r2SCAN+rVV10 predicts that the (10-10) facet of wurtzite ZnTe (space group P63mc) has a γ_surf of 0.4 J/m². When ZnTe (F-43m) is measured, the surface energy is 0.56 J/m² ((110) face, fracture energy, fracture experiments).
the study of a defect (r2SCAN+rVV10, along one configuration coordinate) predicts that a substitutional Sb impurity at the Sn site (Sb(Sn)) in Ag2 Cd1 S2 Se2 Sn1 (space group C2) has a FWHM of the defect emission band at 300 K of 0.31 eV and a total Huang-Rhys (HR) factor of the defect centre of 11.9.
an estimate of Ce³⁺'s light (PBEsol ΔSCF and a learned potential's force constants) predicts that calcite-type LuBO3 has an estimated Stokes shift of the Ce³⁺ emission of 0.13 eV and an estimated spectral width of each of the two luminescence bands of trivalent cerium at 300 K of 159 meV.
DFT-r2SCAN gives the (10-17) surface of Ti4N3 (space group R-3m) an electron work function of 3.4 eV.
DFT-r2SCAN predicts that the (132) facet of ordered Sc0.125Al0.875TiN2 (space group P-1) has a γ_surf of 1.5 J/m².
DFT-r2SCAN predicts that the (11-22) facet of N1 Nb5 Si3 (space group P63/mcm) has a γ_surf of 2.2 J/m².
DFT-r2SCAN gives Cd3 Rh2 Ti3 (space group P-62m) a bulk modulus B of 131 GPa.
DFT-r2SCAN predicts that Co1 Si3 Tm1 (space group Cmmm) (remark: 4f moments left out) has a net spin moment of 0.0 μ_B/atom.
DFT-PBEsol predicts that Sc5Pd2Ga5 (space group Immm) has a net spin moment of 0.0 μ_B/atom.
DFT-r2SCAN gives Ba2 O5 Se1 (space group P21/c) a formation energy per atom of -2.1 eV atom⁻¹.
an optimally tuned hybrid with spin-orbit coupling predicts that rock salt SrO (space group Fm-3m) has a calculated bandgap energy of 5.7 eV. When SrO (Fm-3m) is measured, the band gap is 6.0 eV.
DFT-HSE06 gives V15WP64 (space group C2) a calculated bandgap energy of 0.9 eV.
r2SCAN+rVV10 predicts that Pd8HfO(Se2O5)6(Se2O6)(SeO3) (space group P1) has a bulk modulus B of 33 GPa.
r2SCANh predicts that Ag24 P7 Sb1 Se32 (space group Cm) has a formation energy per atom of -0.2 eV atom⁻¹.
strained cells' stresses (r2SCAN+rVV10) predicts that TiNF (space group Pmmn) (temperature: 300, carriers: electrons, doping: 19) has a longitudinal elastic stiffness given to AMSET of 163 GPa.
r2SCAN+D4 gives the (010) facet of Ag1 Br3 Hg1 (space group P21/m) (remark: may be polar) a γ_surf of 0.3 J/m².
DFT-r2SCAN predicts that Ho1 In1 Zn1 (space group P63/mmc) (remark: 4f moments left out) has a net spin moment of 0.0 μ_B/atom.
DFT-r2SCAN gives Lu1 Mo1 O4 (space group P2/c) a rigidity modulus of 74 GPa and a tensile modulus of 196 GPa.
a learned potential, Reuss's bound at 300 K, on a structure that the potential relaxed and DFT didn't gives Zr5Si3N (space group P63/mcm) a MLFF Reuss bound on the bulk modulus at T = 300 K of 157.7 GPa.
DFT-r2SCAN gives O2 Ru1 (space group P42/mnm) a rigidity modulus of 109 GPa and a tensile modulus of 288 GPa.
DFT-HSE06 gives Ag1 Ge1 In1 Se4 (space group I-4) a net spin moment of 0.0 μ_B/atom.
r2SCAN+rVV10 predicts that the (101) surface of HgCd2Te3 (space group Cc) has a γ_surf of 0.3 J/m².
DFT-r2SCAN predicts that Zr2TaB6 (space group P6/mmm) has a bulk modulus B of 265 GPa.
DFT-r2SCAN predicts that Ba1 Mn2 Nd1 O5 (space group P4/mmm) has an energy above the convex hull of competing phases of -41 meV per atom.
r2SCAN+rVV10 gives a neutral W vacancy defect (Vac(W)) in O11 Ta2 W2 (space group R-3m) a vacancy-induced Δμ_tot of 0.00 μ_B.
r2SCAN+rVV10 gives K1 O2 Sb1 (space group C2/c) a formation energy per atom of -1.7 eV atom⁻¹.
r2SCAN+rVV10 gives B3 Nb2 (space group Cmcm) a volume of 10 Å³ per atom.
DFT-r2SCAN predicts that GaAl2P3 (space group Cc) has a bulk modulus B of 89 GPa.
DFT-r2SCAN predicts that Ca2Pd2In (space group C2/c) has a net spin moment of 0.0 μ_B/atom.
r2SCAN+D4 predicts that S1 Si2 (space group Cmcm) has an elongation of the Wulff shape of 1.29, a flatness of the equilibrium crystal habit of 7.06, a surface area fraction of the dominant form on the equilibrium crystal shape of 81 %, a mean surface energy of the equilibrium morphology of 0.28 J/m² and a sphericity of the Wulff shape of 0.49.
DFT-r2SCAN gives HfTi3N2 (space group Amm2) a formation energy per atom of -1.4 eV atom⁻¹.
DFT-r2SCAN gives the (151) facet of Ca1 Gd2 Ni2 Sn7 (space group Cmmm) (remark: on (151), next to Gd and Ni) an E_FS(H2 dissociation, adjacent fragments, r²SCAN) of -0.06 eV.